* fluorite-type SrCl2 (space group Fm-3m), at 3 GPa: r2SCAN meta-GGA calculated E_g (direct) 5.987 eV; vs expt.: SrCl2 (Fm-3m) at ambient pressure: band gap = 7.5 eV (Cl K and L2)
* elemental silicon-I, pressurized to 1.5 GPa: DFT-LDA direction-averaged optical dielectric constant 13.30, isotropically averaged refractive index n(λ → ∞) 3.647, optical anisotropy Δn (n_e − n_o) 0.000; vs expt.: Si (diamond, Fd-3m) at ambient pressure: electronic permittivity = 11.7 (300 K), refractive index = 3.4975 (at 1350 nm)